Computed values

cubic O₄Ru₃ [#227] was studied in PBE (remark: doubtful), where its average volume per atom equals 11.6 Å^3/atom. hexagonal CrN₃Ta₂ [#174] was studied in PET-OMat-S (machine-learned potential), where its formation energy per atom equals -0.77 eV atom⁻¹. Within revPBE+D3(BJ), rock-salt CaS is found to have an average volume per atom of 22.1 Å^3/atom. Measurements on it find a volume of 23.03 Å³/atom (diffraction). Within PBE+D3(BJ), monoclinic Br₂I₂InLi [#10] is found to have an a of 6.640 Å, a unit-cell parameter b of 4.086 Å, a c of 6.857 Å, a D_calc of 4.814 g cm⁻³, a mean nearest-neighbour distance of 2.769 Å and a lattice parameter β (conventional cell) of 97.03 °. Within PET-OMAD-S (machine-learned potential), tetragonal Hf₂MoN₄Ti [#99] is found to have an average volume per atom of 10.6 Å^3/atom. Within HSE03, Pb2NbTiO6 [P4/mmm] (remark: doubtful: a missing or small moment may come from starting with too little spin, or none) is found to have a maximum spin magnetic moment on a single atom of 0.000 μ_B. Within PBE, orthorhombic AgAuS [#70] ((001) biaxial strain, ε = -2.4%) (remark: doubtful: the k-points may have missed a band edge, or a crossing of bands) is found to have a calculated E_gap of 0.32 eV. tetragonal FeGaHg₂ [#136] was studied in PBE, where its net spin moment equals 0.00 μ_B/atom. Within PET-OMat-S (machine-learned potential), orthorhombic Hf₂Si₈Ti₃W₃ [#25] (remark: without LO-TO splitting) is found to have a highest Γ-point phonon frequency of 411 1/cm. Within PW91, orthorhombic HgSeSnTe [#25] is found to have a density of states within about 0.2 eV of the Fermi energy of 0.199 states/eV per atom and a ⟨vF⟩ of 6.707 10⁵ m/s. orthorhombic CrS₄V [#65] was studied in PBE, where its average volume per atom equals 17.7 Å^3/atom. Hf2Pt3S2Se8 [P-3m1] was studied in PBE+D3(BJ), where its average volume per atom equals 21.6 Å^3/atom. triclinic O₃W [#1] ((001) biaxial strain, ε∥ = -2.25%, ε⊥ = 0) was studied in BLYP (remark: doubtful), where its electron band mass equals 3.93 m_e. As measured, unstrained O3W (P21/c) has an electron mass of 0.9 m_e (298 K, approximate value). Within PBE, cubic Au [#225] is found to have a density of states within about 0.2 eV of the Fermi energy of 0.281 states/eV per atom, a ⟨vF⟩ of 13.50 10⁵ m/s, a Hill-averaged shear modulus GH of 20.59 GPa, an aggregate Young's modulus Y (VRH) of 59.01 GPa, an elastic constant C11 of 162.2 GPa and an elastic constant C12 of 137.9 GPa. In experiments on it, the shear modulus is 27.6 GPa, the Young's modulus is 79 GPa, the C11 is 186 GPa (fcc) and the C12 is 157 GPa (single crystal, 298 K, adiabatic). tetragonal MoO₆Te [#127] (P = 20 GPa) was studied in PBEsol (remark: doubtful), where its electron band mass equals 0.14 m_e. orthorhombic ordered HfTa₀.₅Nb₀.₅C₂ [#65] was studied in WC, where its density of states within about 0.4 eV of the Fermi energy equals 0.276 states/eV per atom. SbNbS4 [I-4] was studied in r2SCAN+D3(BJ), where its electron band mass equals 0.83 m_e. monoclinic CoNi₂Pt [#10] was studied in PBE, where its net spin moment equals 0.84 μ_B/atom. Within AM05, thortveitite-type In₂O₇Si₂ ((100) biaxial strain, ε = +2.25%) (remark: doubtful) is found to have a hole eff. mass (directional harmonic avg.) of 2.119 m_e. ThCr2Si2-type Co₂LaP₂ [#139] (spin-restricted) was studied in WC, where its density of states within about 0.4 eV of the Fermi energy equals 0.802 states/eV per atom. Within LAK, beta-AlH₄Li (ε = +2% along [001], all other strain components zero) is found to have a hole eff. mass (directional harmonic avg.) of 3.088 m_e, a strain energy per atom of 0.117 meV atom⁻¹ and an axial stress under uniaxial loading (tensile positive) of 0.458 GPa. Within PBE, HfVO4 [P21/c] (on the lattice of TiVO4) is found to have a density of states within about 0.4 eV of the Fermi energy of 0.388 states/eV per atom, a spin polarization near EF of 93.63 % and a maximum spin magnetic moment on a single atom of 0.937 μ_B. Within MACE-MPA-0 (machine-learned potential), hexagonal CMoSZr [#187] is found to have a bulk modulus B of 166 GPa. rhombohedral PbSb₂Te₄ [#166] ((0001) biaxial strain, ε∥ = +4.5%, ε⊥ = 0) was studied in r2SCAN+rVV10, where its mean nearest-neighbour distance equals 3.151 Å, its minimum distance from Sb to its nearest neighbors equals 3.068 Å and its maximum distance from Sb to its first-shell neighbors equals 3.256 Å.